Calculated properties

α-GeTe (R3m), Sb substituting for Ge, 1 in 16 by DFT (LDA) (remark: doubtful: it includes the strain energy of another functional's geometry) => substitutional energy 0.37 eV
ordered Hf0.5Ti0.5S0.5Se1.5 (C2/m) by PET-OMat-S (machine-learned potential) (remark: doubtful: it includes the strain energy of another functional's geometry) => formation enthalpy -1.27 eV/atom
MgCdO2 (P4/mmm) by DFT-PBEsol => isotropic shear modulus μ (Hill approximation) 70.46 GPa, modulus of elasticity (Hill average) 182.8 GPa, enthalpy of mixing ΔH_mix from the Fm-3m end members MgO and CdO 137.6 meV per atom, Voigt-Reuss-Hill Poisson ratio ν_VRH 0.298, longitudinal acoustic velocity (polycrystalline average) 6.361 km/s, shear sound speed (polycrystalline) 3.415 km/s
Ga4Al2Sb3N3 (Pm) by DFT-PBEsol => density of states within about 0.4 eV of the Fermi energy 0.217 states/eV per atom
ordered Ta0.5Nb2.5CN2 (P1), V_{Nb}^× defect (site 5 of 5), calculated in a cell of 24 atoms by DFT-PBEsol => density of states within about 0.4 eV of the Fermi energy 0.345 states/eV per atom
Sc3InN4 (R-3m) by PET-OMAD-S (machine-learned potential) => cell volume per atom 11.5 A^3/atom
SrCd2P2(0001) surface (P-3m1), 7.3 Å thick film by DFT-PBE => electron affinity χ 3.49 eV
ordered Cd0.5Hg0.5S (P3m1) by RPBE (remark: doubtful: it includes the strain energy of another functional's geometry) => formation enthalpy -0.28 eV/atom
beta-lead monoxide (Pbcm) by PBE+D3(BJ) => cell volume per atom 19.4 A^3/atom [experiment: volume 19.08 Å³/atom (diffraction)]
InBP2(11-20) surface (R3m), 5.4 Å thick film by DFT-PBEsol => surface energy γ 0.20 J m-2
ordered W0.5Mo0.5(010) surface (Cmmm), 9.0 Å thick film by DFT (r2SCAN) => density of states within about 0.2 eV of the Fermi energy 0.748 states/eV per atom
NbW2C2N (P3m1), V_{W}^× defect (next to 3 C and 3 N), calculated in a cell of 24 atoms by DFT (LDA) => average outward movement of the atoms coordinating the defect site 0.101 angstrom, displacement d_max of the most displaced host atom 0.145 angstrom